Calculated properties

[r2SCAN meta-GGA] Sr2PbGe3Sb3As (Cm): volume per atom = 29.6 Å³/atom
[HSE06 hybrid DFT] SrPb3S4 (R-3m), ε_[1-100] = -1%, uniaxial: volume per atom = 26.8 Å³/atom
[DFT (PBEsol)] VMnRu2 (P4/mmm): volume per atom = 13.0 Å³/atom
[MACE-MPA-0 (machine-learned potential)] LuCu4Au (F-43m): volume per atom = 14.7 Å³/atom
[DFT-LDA] Rb2AuBr (R-3m): volume per atom = 37.4 Å³/atom
[PET-MAD-S 1.6 (machine-learned potential)] ZrCuPdAl (F-43m): volume per atom = 15.8 Å³/atom
[DFT (PBEsol)] Ba3GaO (Pm-3m): volume per atom = 30.6 Å³/atom
[r2SCAN meta-GGA] ZrTa2NbB4 (Pmm2): volume per atom = 11.8 Å³/atom
[PET-OMat-S+D3(BJ) (machine-learned potential)] KLaTe2 (R-3m): volume per atom = 37.6 Å³/atom [measured: volume 38.36 Å³/atom (diffraction)]
[MS0] ordered Hf0.25Zr0.75O2 (I-42m): volume per atom = 11.3 Å³/atom
[DFT (PBEsol)] ScGa (P21/m): volume per atom = 19.4 Å³/atom [measured: ScGa (Cmcm): volume 19.98 Å³/atom (diffraction)]
[DFT (PBEsol)] ordered ScZn2Al0.5Ga1.5 (C222): volume per atom = 16.6 Å³/atom
[AM05] Cu2Co2PtNi (P4/mmm), +1% biaxial strain parallel to (001): volume per atom = 11.6 Å³/atom
[DFT (PBEsol)] PbAg2S2 (P-3m1): volume per atom = 21.3 Å³/atom
[DFT (PBEsol)] CsKAg2ZrS4 (P2): volume per atom = 26.9 Å³/atom
[r2SCAN meta-GGA] θ-alumina, -1% biaxial strain parallel to (001): volume per atom = 9.2 Å³/atom [measured: unstrained Al2O3 (C2/m): volume 9.37 Å³/atom (diffraction)]
[r2SCAN+SOC] HfVGa (Imma): volume per atom = 16.4 Å³/atom
[DFT-LDA] orpiment (As2S3) (P21/c) (remark: doubtful: it relaxed to a cell whose proportions differ from the given one's by over 8%): volume per atom = 20.5 Å³/atom [measured: volume 23.14 Å³/atom (diffraction)]
[r2SCAN meta-GGA] Ti2InB6 (R-3m): volume per atom = 9.4 Å³/atom
[HISS] ordered PbSn0.5Si0.5As2 (I-4): volume per atom = 27.3 Å³/atom
[HSE06 hybrid DFT] VSe (vanadium monoselenide) (P63/mmc), -2.4% biaxial strain parallel to (0001) (remark: not the ground state): volume per atom = 18.8 Å³/atom [measured: unstrained VSe (P63/mmc): volume 16.59 Å³/atom (diffraction)]
[PBEsol+SOC] Mg5PdAl (P4/mmm): volume per atom = 20.2 Å³/atom
[PET-OMAD-S (machine-learned potential)] Pb7CdTe8 (Pmmm): volume per atom = 32.6 Å³/atom
[r2SCAN+rVV10] Hf2ZrTa3Fe6 (Cmmm): volume per atom = 14.9 Å³/atom
[DFT (PBEsol)] Cu3AlS4 (I-42m): volume per atom = 17.5 Å³/atom
[PBEsol0] NaGdSe2 (R-3m), -1.6% biaxial strain parallel to (0001): volume per atom = 25.0 Å³/atom
[r2SCAN meta-GGA] ordered BeZn1.5Cd0.5Te3 (P1): volume per atom = 27.4 Å³/atom
[HSE12] YAgGa2Al (F222): volume per atom = 19.1 Å³/atom
[vdW-DF2] Bi2S2Te (C2/m): volume per atom = 32.5 Å³/atom
[PET-OMAD-S (machine-learned potential)] Ca4PbTe5 (I4/mmm), 2 GPa: volume per atom = 30.3 Å³/atom
[PBEsol+D3] B2AsSb (R3m), +2.4% biaxial strain parallel to (0001): volume per atom = 16.1 Å³/atom
[r2SCAN meta-GGA] ordered Ba0.5Sr1.5MgP2 (Cm): volume per atom = 27.9 Å³/atom